r2SCAN+rVV10 gives CsKPt3Se4 [Fdd2] a density of 7.30 g/cm³, an E_compound − E_competing phases of 32 meV per atom and an energy of cohesion of 4.20 eV per atom.

r2SCAN+U gives MgAlCrO4 [Imma] an enthalpy of formation of -2.98 eV per atom.

r²SCAN gives W2Mo2B3 [Imm2] a shear modulus of 200.9 GPa and an elastic modulus (E) of 499 GPa.

PBE gives calcite-type vanadium borate [R-3c] a net magnetization of 0.40 μB/atom. Measurements on VBO3 (R-3c) find a net moment of 0.362 μB/atom (from static magnetisation).

r2SCAN+U predicts that Bi2NiMnO6 [R-3] has a net magnetization of 0.50 μB/atom. In the lab, Bi2NiMnO6 (monoclinic double perovskite, C2) shows a saturation moment per atom of 0.41 μB (ceramic, 5 K, magnetic hysteresis loop).

r²SCAN gives CaCdClF3 [R3m] an average volume per atom of 16.3 Å³ per atom.

HSE06 predicts that MgZnSb [P-3m1] has an enthalpy of formation of -0.19 eV per atom.

r²SCAN gives Ce3TlN [Pm-3m] (remark: the magnetic order is undecided) a site magnetic moment (max.) of 0.85 Bohr magnetons, a magnetization of 0.00 T, a spin polarization ratio at the Fermi energy (absolute value) of 0.0 % and a FM stabilisation energy against the most favourable competing order of -1 meV per magnetic atom.

r2SCAN+D4 gives alpha-molybdenum trichloride [C2/m] an average volume per atom of 23.1 Å³ per atom. In the lab, MoCl3 (C2/m) shows a volume of 22.22 Å³/atom (diffraction).

HSE06 gives Cs2MnP2O7 [Cm] a calculated Eg of 4.55 eV.

r²SCAN gives CaRhIn2 [Cmcm] a density of 6.96 g/cm³, an E_compound − E_competing phases of -34 meV per atom, an energy of cohesion of 3.71 eV per atom and a density of states at the Fermi level of 0.46 per eV per atom.

r2SCAN+U predicts that Li3VO4 (lithium orthovanadate) [Pmn21] has a density of 2.69 g/cm³ and an E_compound − E_competing phases of -152 meV per atom.

PBE predicts that ReOs [Pnma] has an average volume per atom of 14.6 Å³ per atom.

r²SCAN predicts that NbO2 [Immm] has a density of 5.20 g/cm³, an E_compound − E_competing phases of 36 meV per atom and an energy of cohesion of 6.79 eV per atom. In the lab, NbO2 (tetragonal, I41/a) shows a density of 5.9 g/cm³ (theoretical density) and a cohesive energy of 6.9272 eV per atom (0 K).

PBE gives NaCrSe2 [R-3m] a site magnetic moment (max.) of 2.88 Bohr magnetons, a magnetization of 0.41 T and a FM stabilisation energy against the most favourable competing order of 0.0 meV per magnetic atom. Measurements on it find an ordered moment of 2.3 μB (for Cr, neutron diffraction) and a saturation moment per atom of 0.75 μB (single crystal, in a saturating field, 2 K, SQUID magnetometry).

PBE predicts that LiB (lithium monoboride) [P63/mmc] has an enthalpy of formation of -0.17 eV per atom.